DFT results

Calculations on Sc16CdGe11 in No. 81 with r2SCAN meta-GGA yield a volume of 20 Å³/atom.
With r2SCAN meta-GGA, we obtain for GaAlP2 in No. 160 a volume of 20 Å³/atom.
Experiment gives Ba2BiSbO6 (R-3) a volume of 15.66 Å³/atom (diffraction). With r2SCAN meta-GGA, we obtain for Ba2BiSbO6 in R-3 a volume of 16 Å³/atom.
Calculations on LiMgAl2SbTe3 in No. 8 with r2SCAN+rVV10 yield a volume of 30 Å³/atom.